Computed values

| compound | space group | system | functional | remark | result | experiment |
|---|---|---|---|---|---|---|
| LiCuAg3Zn4 | Imm2, No. 44 | (010) in-plane biaxial strain of +1% | HSE06 | - | mean density of states in a window of roughly ±0.2 eV centred on EF 0.230 states/eV per atom; strain energy 1.437 meV/atom; mean in-plane normal stress in the tension-positive convention 1.564 GPa | - |
| Ir7Sn | Fm-3m | +1.6% uniaxial strain along [110] | PBEsol | - | mean density of states in a window of roughly ±0.2 eV centred on EF 0.816 states/eV per atom; strain energy 5.167 meV/atom; stress along the uniaxial loading direction (positive for tension) 6.977 GPa | - |
| MnGe | P213 | +3% uniaxial strain along [001], other dimensions held | PBEsol | - | mean density of states in a window of roughly ±0.2 eV centred on EF 0.589 states/eV per atom; DOS spin polarization near EF 2.60 %; largest single-site spin moment (m_max) 2.079 Bohr magnetons; strain energy 8.875 meV/atom; stress along the uniaxial loading direction (positive for tension) 7.489 GPa | unstrained MnGe (B20, P213): ordered moment 1.81 μB (for Mn, neutron powder diffraction) |
| Nb4Ta3Mo2 | P-3m1 | - | LDA | doubtful | mean density of states in a window of roughly ±0.2 eV centred on EF 0.955 states/eV per atom | - |
| fluorite-type purple gold | - | - | HSE12 | - | mean density of states in a window of roughly ±0.2 eV centred on EF 0.246 states/eV per atom; ⟨vF⟩ 13.52 10⁵ m/s | - |
| Ca2Zn4AlGa3 | C222 | - | SG4 | - | mean density of states in a window of roughly ±0.2 eV centred on EF 0.328 states/eV per atom | - |
| ZnSbP | R3m, No. 160 | - | LDA | - | mean density of states in a window of roughly ±0.2 eV centred on EF 0.292 states/eV per atom; ⟨vF⟩ 9.616 10⁵ m/s | - |
| AgCuIn2 | P-6m2 | - | BEEF-vdW | - | mean density of states in a window of roughly ±0.2 eV centred on EF 0.367 states/eV per atom | - |
| V2CoNiSi2 | P-4m2 | +1% biaxial strain in the (001) plane, other dimensions held | optB88-vdW | - | mean density of states in a window of roughly ±0.2 eV centred on EF 1.072 states/eV per atom; largest single-site spin moment (m_max) 0.340 Bohr magnetons | - |
| ZrCrGe | I4/mmm, No. 139 | - | r2SCAN | not the ground state; doubtful | mean density of states in a window of roughly ±0.2 eV centred on EF 0.547 states/eV per atom | - |
| Rh7Sn3 | C2/m, No. 12 | P = 3 GPa | TASK | - | mean density of states in a window of roughly ±0.2 eV centred on EF 0.572 states/eV per atom | - |
| Rh3Co2 | Cmmm, No. 65 | - | HSE06 | - | mean density of states in a window of roughly ±0.2 eV centred on EF 0.601 states/eV per atom; DOS spin polarization near EF -59.65 %; largest single-site spin moment (m_max) 2.387 Bohr magnetons | - |
| Ni2AgCuIn2 | P-6m2 | - | LDA | - | mean density of states in a window of roughly ±0.2 eV centred on EF 0.465 states/eV per atom | - |
| Cu7PtIn | Imm2, No. 44 | - | LAK | - | mean density of states in a window of roughly ±0.2 eV centred on EF 0.296 states/eV per atom | - |
| Cu2Ge2PBi3 | C2, No. 5 | at the lattice parameters of Cu2Sn2PBi3 | r2SCAN | - | mean density of states in a window of roughly ±0.2 eV centred on EF 0.251 states/eV per atom | - |
| BaCo2O3 | Cmmm, No. 65 | - | PBEsol | - | mean density of states in a window of roughly ±0.2 eV centred on EF 0.798 states/eV per atom; DOS spin polarization near EF -72.37 %; largest single-site spin moment (m_max) 1.174 Bohr magnetons | - |
| Al4NP2Sb | Amm2, No. 38 | under +3% shear between [010] and [001] | BEEF-vdW | - | mean density of states in a window of roughly ±0.2 eV centred on EF 0.150 states/eV per atom; strain energy 3.213 meV/atom; shearing stress (τ) 1.707 GPa | - |
| Ni2CuSn | Pmmn | - | r2SCAN | - | mean density of states in a window of roughly ±0.2 eV centred on EF 0.508 states/eV per atom | - |
| tetragonal YC2 | I4/mmm | -2% uniaxial strain along [110] | PBEsol | - | mean density of states in a window of roughly ±0.2 eV centred on EF 0.246 states/eV per atom; ⟨vF⟩ 9.507 10⁵ m/s; strain energy 4.704 meV/atom; stress along the uniaxial loading direction (positive for tension) -5.048 GPa | - |
| AlBPSb | Pm, No. 6 | - | HSE06 | - | mean density of states in a window of roughly ±0.2 eV centred on EF 0.055 states/eV per atom | - |
| Hf7Mo | P4/mmm | on the lattice of Ta7Mo | r2SCAN | - | mean density of states in a window of roughly ±0.2 eV centred on EF 1.232 states/eV per atom | - |
| CoPt3Ni2Si3 | Imm2, No. 44 | +1.5% axial strain in the [001] direction | HISS | - | mean density of states in a window of roughly ±0.2 eV centred on EF 0.366 states/eV per atom | - |
| TaRh3 | P63/mmc, No. 194 | at the lattice parameters of TaCo3 | PBEsol | - | mean density of states in a window of roughly ±0.2 eV centred on EF 0.452 states/eV per atom; Voigt–Reuss–Hill shear modulus 299.0 GPa; Hill-averaged Young's modulus 786.0 GPa; c11 1120 GPa; c12 519.2 GPa; c13 455.4 GPa | - |
| Pt6GaGe | I-42m | -0.8% biaxial strain in the (001) plane | r2SCAN | - | mean density of states in a window of roughly ±0.2 eV centred on EF 0.537 states/eV per atom; strain energy 1.333 meV/atom; mean in-plane normal stress in the tension-positive convention -1.805 GPa | - |
| SnTaNbTe6 | Cm | - | HSE06 | doubtful | mean density of states in a window of roughly ±0.2 eV centred on EF 0.344 states/eV per atom | - |
| MoFe4Au | F-43m, No. 216 | (001) in-plane biaxial strain of +2% | LDA | doubtful | mean density of states in a window of roughly ±0.2 eV centred on EF 0.981 states/eV per atom; DOS spin polarization near EF -25.20 %; largest single-site spin moment (m_max) 1.589 Bohr magnetons | - |
| Nb3Sb2 | R-3m | - | LDA | - | mean density of states in a window of roughly ±0.2 eV centred on EF 0.692 states/eV per atom | - |
| ZrPd2Ga | P63/mmc, No. 194 | - | PBEsol | - | mean density of states in a window of roughly ±0.2 eV centred on EF 0.599 states/eV per atom | - |
| SrCuMnGe2 | I-4m2, No. 119 | ε = +3% along [001], all other strain components zero | LDA | - | mean density of states in a window of roughly ±0.2 eV centred on EF 0.599 states/eV per atom; DOS spin polarization near EF -4.62 %; largest single-site spin moment (m_max) 2.737 Bohr magnetons; E_MCA (positive: easy axis, negative: easy plane) -0.021 meV/atom; MCA energy density (+ easy axis, − easy plane) -0.187 MJ/m³; orbital magnetic moment μL of the most magnetic species 0.019 Bohr magnetons | - |
| Sc3CoPt2 | P4/mmm | at 12 GPa | PBEsol+SOC | - | mean density of states in a window of roughly ±0.2 eV centred on EF 0.630 states/eV per atom; highest atom-resolved orbital moment mL in absolute value 0.026 Bohr magnetons | - |
| ZrMoCN | P3m1, No. 156 | - | r²SCAN-L | - | mean density of states in a window of roughly ±0.2 eV centred on EF 0.416 states/eV per atom | - |
| PtLi7 | Fm-3m, No. 225 | (001) in-plane biaxial strain of +3% | MS-B86bl | doubtful: the k-mesh, or the interpolation on it, may be too coarse | mean density of states in a window of roughly ±0.2 eV centred on EF 0.359 states/eV per atom | - |